Calculated properties

TaZnAl2 in I4/mmm, tetragonal by MS2 => volume per atom 15.5 Å³/atom
ScAg2O4 in I4_1/a, tetragonal, -1.5% uniaxial strain along [001] by r²SCAN => volume per atom 11.5 Å³/atom
Lu6AsS4 in Cmcm, orthorhombic by SevenNet-l3i5 (machine-learned potential) => volume per atom 20.9 Å³/atom
Pt2Se3 in R-3m, rhombohedral by BEEF-vdW => volume per atom 21.9 Å³/atom
PbSnTe2 in C2/m, monoclinic by r²SCAN => volume per atom 33.6 Å³/atom
Al8N4AsP3 in Cm, +2.25% uniaxial strain along [010] by HSE => volume per atom 15.0 Å³/atom
Cd2GeSe4 in Fmm2 by r²SCAN => volume per atom 28.8 Å³/atom
pentaerythritol (C5H12O4), at 6 GPa by SevenNet-l3i5+D3(BJ) (machine-learned potential) => volume per atom 6.2 Å³/atom [experimental value: C5H12O4 (I-4) at ambient pressure: volume = 7.49 Å³/atom (15 K, diffraction)]
Cd2Pb2S2SeTe in Amm2 by PET-OMat-S (machine-learned potential) => volume per atom 32.5 Å³/atom
SnTiO4 in Cc by SCAN => volume per atom 23.7 Å³/atom
Pd3Si4 in C2/m, monoclinic by GGA-PBEsol => volume per atom 15.5 Å³/atom
C7H6ClN3O4S2 in P1 by r²SCAN+D3(BJ) (remark: doubtful: the cell isn't fully relaxed) => volume per atom 11.2 Å³/atom [experimental value: volume = 11.34 Å³/atom (130 K, diffraction)]